## Au2Hf (space group I4/mmm)
rVV10 results
cell parameter a: 3.600 Å
unit cell dimension c: 8.878 Å
experiment: a = 3.52 Å (MoSi2 type)

## rock-salt CsH
revPBE+D3 results
cell parameter a: 6.406 Å
experiment: a = 6.38 Å (NaCl type (B1))

## hexagonal ReB2
r²SCAN results
cell parameter a: 2.903 Å
unit cell dimension c: 7.461 Å
experiment: a = 2.9, c = 7.478 Å (hexagonal, powder)

## fluorite-type LaH2
vdW-DF3-opt2 results
cell parameter a: 5.626 Å
experiment: a = 5.667 Å (fluorite, X-ray diffraction)

## alpha-GeSe (space group Pnma)
r²SCAN results
cell parameter a: 11.187 Å
unit cell dimension c: 4.683 Å
experiment: a = 10.833, b = 3.836, c = 4.395 Å (orthorhombic alpha-GeSe, single crystal, 250.7 K, Pnma setting, single-crystal XRD, on the paper's own axes)

## TaNi3 (space group P21/m)
revTPSS results
cell parameter a: 4.481 Å
cell parameter along the b axis: 5.054 Å
unit cell dimension c: 8.523 Å
∠(a, c): 100.87 °
experiment: a = 4.532, b = 5.125, c = 8.632 Å (quoted cell, on the paper's own axes)

## In2Te3 (space group Imm2)
r2SCANh results
cell parameter a: 4.408 Å
cell parameter along the b axis: 13.309 Å
unit cell dimension c: 6.329 Å

## Mn2CaO4 marokite
GGA-PBE results
cell parameter a: 3.237 Å
cell parameter along the b axis: 10.041 Å
unit cell dimension c: 9.701 Å
experiment: a = 3.155, b = 9.988, c = 9.677 Å (293 K, diffraction, on the paper's own axes)